Calculated properties

monoclinic ordered YSi0.5Ge0.5 (No. 12), 2/2 superlattice | r2SCAN meta-GGA | volumetric mass density: 5.212 g/cm3 | mean nearest-neighbour distance: 2.749 Å | cell parameter a: 10.64 Å | unit-cell edge length b: 4.287 Å | lattice constant c: 7.782 Å | cell angle beta (conventional cell): 90.05 degrees
trigonal Pt2Al3 (No. 164) | OFR2 (remark: doubtful: it includes the strain energy of another functional's geometry) | enthalpy of formation: -1.02 eV atom⁻¹ [experimental value: formation enthalpy = -475 kJ/mol (quoted from the de Boer and Pretorius compilations)]
Sc2Ir4SnGe (P4/nmm), 2 + 2 superlattice | r2SCAN meta-GGA | enthalpy of formation: -0.73 eV atom⁻¹
rhombohedral NbMoS4 (No. 160), 1/1 superlattice | r2SCAN+rVV10 | D(E) averaged from about 0.4 eV below to about 0.4 eV above EF: 0.367 states/eV per atom
1T-HfS2 (No. 164) | HSE06+D3 | harmonic mean of the directional hole effective masses: 0.795 mₑ
trigonal Ir2TeSeF2 (No. 156), 2/2 superlattice | rev-vdW-DF2 | enthalpy of formation: -0.65 eV atom⁻¹
monoclinic Co2NiPtCu6 (No. 6) | HSE06 hybrid DFT (remark: doubtful: it includes the strain energy of another functional's geometry) | enthalpy of formation: -0.02 eV atom⁻¹
tetragonal ScZrN2 (No. 123) | DFT (PBEsol) | D(E) averaged from about 0.4 eV below to about 0.4 eV above EF: 0.223 states/eV per atom